Simulation summary

r2SCAN meta-GGA run on Sc2WO6 (P42/mnm), (100) surface finished: γ_surf = 1.14 J m⁻²
r²SCAN+rVV10 run on Cu2ZnSiTe4 (I-4) finished: density = 5.80 g/cm^3, energy above the convex hull of competing phases = 8 meV/atom, cohesion energy = 3.31 eV atom⁻¹ [measured: Cu2ZnSiTe4 (stannite, I-42m): density 5.77 g/cm³ (300 K, X-ray)]
r²SCAN+DMFT at 600 K run on NiSc3AlS7 (P63) finished: relative spectral weight of the magnetic ions at the poorer edge of that gap = 12 %
r²SCAN with spin-orbit coupling in second variation run on Mn6NiPdN2 (P4/mmm) finished: orbital contribution μL to the moment of the most magnetic atom in r²SCAN = 0.003 Bohr magnetons
revTPSS run on Co3Si (P63/mmc) finished: modulus of elasticity in shear = 127 GPa, Young's modulus = 333 GPa
r2SCAN meta-GGA run on CuMg2GaS4 (I-42m) finished: density = 3.13 g/cm^3, energy above the convex hull of competing phases = 38 meV/atom, cohesion energy = 3.90 eV atom⁻¹
r2SCAN meta-GGA run on FeCo4Ni7 (P-1) finished: theoretical electronic band gap = 0.00 eV
HSE06 hybrid DFT run on Li5AlH8 (Cmmm) finished: theoretical lowest direct bandgap = 4.94 eV
HSE06 hybrid DFT run on Bi2CuO4 (P4/ncc) finished: theoretical electronic band gap = 3.15 eV [measured: band gap 1.75 eV]
r²SCAN+rVV10 run on Na3Ag3Sb2 (R-3m) finished: modulus of elasticity in shear = 15 GPa, Young's modulus = 39 GPa
the RPA on the volume (on r²SCAN's orbitals) run on CsLiCl2 (C2/c) finished: volume in the random-phase approximation = 29.01 Å3/atom
r2SCAN meta-GGA run on O3-NaTiO2(10-17) surface (R-3m) finished: γ_surf = 0.97 J m⁻²
r²SCAN+rVV10 run on ZnPtTeO6 (P-31c) finished: theoretical electronic band gap = 2.10 eV
r²SCAN+U run on orthorhombic neodymium orthoferrite finished: bulk modulus B0 = 184 GPa
diffusion Monte Carlo on cohesion (with LDA's fixed nodes) run on SrH2Cl4 (Fdd2) finished: DMC atomization energy per atom = 3.20 eV atom⁻¹
r2SCAN meta-GGA run on TiCr2Ni9 (I4/mmm) finished: volume = 11.1 Å3/atom
r2SCAN meta-GGA run on antiperovskite Mn3PtN (Pm-3m) finished: bulk modulus B0 = 140 GPa
r2SCAN meta-GGA run on Ti10OsSb5(411) surface (I422) finished: γ_surf = 1.56 J m⁻²
the RPA on formation and cohesion (on r²SCAN's orbitals) run on CaCu2S2 (P-3m1) finished: ΔEf^RPA = -1.12 eV atom⁻¹, RPA cohesive energy = 3.83 eV atom⁻¹
HSE06 hybrid DFT run on calcium lanthanum sulfide (I-42d) finished: magnetic moment = 0.00 Bohr magnetons per atom
HSE06 hybrid DFT run on CaZnF4 (I41/a) finished: theoretical electronic band gap = 7.76 eV
HSE06 hybrid DFT run on MgVO3 (Cmcm) finished: volume = 13.8 Å3/atom [measured: MgVO3 (Cmmm): volume 13.88 Å³/atom (diffraction)]
r2SCAN meta-GGA run on CoNbO4 (C2/m) finished: magnetic moment = 0.00 Bohr magnetons per atom
r2SCAN meta-GGA run on Mn3Pd7 (C2/m) finished: density = 10.15 g/cm^3, energy above the convex hull of competing phases = 8 meV/atom, cohesion energy = 4.25 eV atom⁻¹, N(EF) = 0.52 per eV per atom